First-principles data

HSE06+D3(BJ) gives C10H10Cl2CdN6O2 (P-1, triclinic) (remark: doubtful) a conduction-band effective mass of 4.57 m_e.
HSE06+D3 predicts that CH4N2Se (P-421m) has a conduction-band effective mass of 1.71 m_e.
HSE06 gives C4H7I2NTe2 (Cc, monoclinic) (remark: doubtful) a conduction-band effective mass of 3.63 m_e.
r²SCAN+D3(BJ) predicts that AgC4N3 (Ima2) (at 4 GPa) (remark: doubtful) has a conduction-band effective mass of 2.77 m_e.
PBEsol gives SnBrCl (Cmmm) a conduction-band effective mass of 0.28 m_e.
r²SCAN+rVV10 gives AlGa6PSb6 (Imm2, orthorhombic) (-3% biaxial strain in the (001) plane, other dimensions held) a conduction-band effective mass of 0.27 m_e.
HSE06+D3 gives COTe (R3m) (+1% uniaxial strain along [11-20]) (remark: doubtful) a conduction-band effective mass of 1.15 m_e.
rVV10 predicts that C14H14N4O4 (P-1, triclinic) (-1.5% biaxial strain in the (001) plane) (remark: doubtful) has a conduction-band effective mass of 4.47 m_e.
r²SCAN+SOC gives Cd2PbSeTe2 (P3m1, trigonal) (at 2 GPa) a conduction-band effective mass of 1.02 m_e.
HLE17 gives Bi2O2Se (I4/mmm) (-0.8% uniaxial strain along [100]) a conduction-band effective mass of 0.21 m_e. When unstrained Bi2O2Se (I4/mmm) is measured, the electron mass is 0.37 m_e (along c).
r2SCAN gives anatase TiO2 (I41/amd) (+2.25% shear strain between [001] and [100]) a conduction-band effective mass of 0.63 m_e. Experimentally, unstrained TiO2 (anatase, I41/amd) has an electron mass of 1 m_e (single crystal).
PBEsol gives InGaZnO4 (R3m) (-3% biaxial strain in the (11-20) plane) a conduction-band effective mass of 0.20 m_e. Measurements on unstrained InGaZnO4 (amorphous) find an electron mass of 0.34 m_e.
PBEsol predicts that BrCa4HP2 (R-3m, rhombohedral) has a conduction-band effective mass of 0.62 m_e.
r2SCAN gives NO2YZr (I212121, orthorhombic) (at 8 GPa) a conduction-band effective mass of 0.57 m_e.
TASK gives CsNaPdSe2 (Imm2, orthorhombic) a conduction-band effective mass of 0.85 m_e.
r2SCAN predicts that BaCaS4Sr2 (Cmmm, orthorhombic) (remark: doubtful) has a conduction-band effective mass of 0.44 m_e.